DFT results

| Crystal | Symmetry | Case | Functional | Remark | Result | expt. |
|---|---|---|---|---|---|---|
| WRuNi2 | I-4m2 | - | r2SCAN+rVV10 | - | in-plane ρλ product 11.86 10⁻¹⁶ Ω m²; ρλ along the c-axis 7.689 10⁻¹⁶ Ω m² | - |
| CuAuBa₂ | No. 160 | - | DFT-r2SCAN | - | calculated bandgap energy 0.0 eV | - |
| ordered Mg₃Al₀.₅Ga₀.₅ | No. 123 | same cell size and shape as Mg₆AlSn | LAK | - | calculated bandgap energy 0.0 eV | - |
| GaAlRh₃Fe | No. 139 | - | PET-OMat-S (machine-learned potential) | - | ΔHf -0.6 eV/atom | - |
| stannite ZnCu₂GeS₄ | No. 121 | +2.4% strain along [001], no Poisson relaxation | HISS | - | calculated lowest direct bandgap 2.316 eV; E(ε) − E(0) 3.630 meV per atom; stress along the uniaxial loading direction (positive for tension) 2.556 GPa | unstrained ZnCu2GeS4 (stannite, I-42m): band gap = 2.25 eV (300 K, direct) |
| PdTiZr | No. 129 | - | r2SCAN-L | - | mean atomic volume 18 Å^3/atom | - |
| LN-type TiZnO₃ | - | uniaxial strain ∥ [11̄00]: +0.8% | DFT-r2SCAN | - | mean atomic volume 10 Å^3/atom | - |
| Ni₂Co₃Fe | No. 10 | - | mTASK | - | D(E) averaged from about 0.2 eV below to about 0.2 eV above EF 0.743 states/eV per atom; spin polarisation in the vicinity of the Fermi level -69.92 %; largest atomic spin magnetic moment 2.888 μ_B | - |
| CuSiO₃ | No. 51 | -1% (001) biaxial strain | HSE06+D3(BJ) | not the ground state | magnetization M 0.2 μB/atom | - |
| Au₄Ti | No. 87 | uniaxial strain ∥ [100]: -0.75% | DFT-r2SCAN | - | c-axis length 3.991 Å; volumetric mass density 16.39 g/cm^3; mean NN distance 2.809 Å; smallest first-neighbour distance of gold 2.794 Å; d_max from Au to its first coordination shell 3.036 Å; average transverse strain 0.303 % | unstrained Au4Ti (I4/m): a = 6.46, c = 3.976 Å (X-ray diffraction) |
| B1 KF | - | +0.8% (111) biaxial strain | DFT-PBEsol | without LO-TO splitting | maximum zone-center phonon frequency (no LO-TO splitting) 180 cm^-1 | unstrained KF (Fm-3m): highest zone-centre phonon = 185.8 cm⁻¹ |
| AlCuAgIr | No. 216 | - | PET-OMat-S (machine-learned potential) | - | B0 163 GPa | - |
| Al₂GaB₂N₅ | No. 44 | under 2 GPa pressure | DFT-PBEsol | - | lowest optical-branch frequency at the BZ center (negative for an imaginary mode) 180.1 cm^-1; isotropic average of the lattice thermal conductivity tensor at 300 K 58.70 W/m-K; Tr(κL)/3 at 300 K with zero isotopic mass variance 61.26 W/m-K | - |
| AgAlO2 | P63/mmc | - | DFT-HSE06 | - | calculated bandgap energy 2.9 eV | AgAlO2 (orthorhombic β, Pna21): band gap = 2.95 eV |
| GaNaO₂ | No. 166 | +1% (0001) biaxial strain | PET-OMat-S (machine-learned potential) | without LO-TO splitting | maximum zone-center phonon frequency (no LO-TO splitting) 528 cm^-1 | - |
| RhLiRb₂Br₆ | No. 164 | uniaxial strain ∥ [112̄0]: +2% | DFT-r2SCAN | - | mean atomic volume 31 Å^3/atom | - |
| Mn4STe3 | R3m | - | AM05 | not the ground state | magnetization M 2.5 μB/atom | - |
| AlTlHgSeTe₃ | No. 1 | - | DFT-r2SCAN | without LO-TO splitting | maximum zone-center phonon frequency (no LO-TO splitting) 341 cm^-1 | - |
| AlZnScO₄ | No. 160 | -3.6% strain along [0001], no Poisson relaxation | HSE06+BSE | - | binding energy Eb of the lowest-energy direct exciton 0.490 eV; lowest bright exciton energy 4.847 eV; n(589 nm) with excitonic effects 1.993 | - |
| Cu2HfS3 | P21/m | - | PET-OMat-S (machine-learned potential) | - | lowest optical-branch frequency at the BZ center (negative for an imaginary mode) 35.72 cm^-1 | - |
| AgSr₄As | No. 10 | - | rVV10 | - | volumetric mass density 3.512 g/cm^3; mean NN distance 3.123 Å; lattice parameter along the a axis 7.596 Å; unit-cell parameter b 4.537 Å; c-axis length 7.750 Å; interaxial angle β in the conventional cell 109.3 degrees | - |
| GaLa₂Te | No. 123 | - | DFT-PBEsol | - | lowest optical-branch frequency at the BZ center (negative for an imaginary mode) 56.83 cm^-1 | - |
| Pt₃Nb | No. 221 | - | PET-OMat-S (machine-learned potential) | - | ΔHf -0.5 eV/atom | - |
| ZnFr₂F₅ | No. 123 | - | DFT-r2SCAN | doubtful: the average over energy may be far from the value at the Fermi level itself, and can even change the other way | D(E) averaged from about 0.2 eV below to about 0.2 eV above EF 0.880 states/eV per atom | - |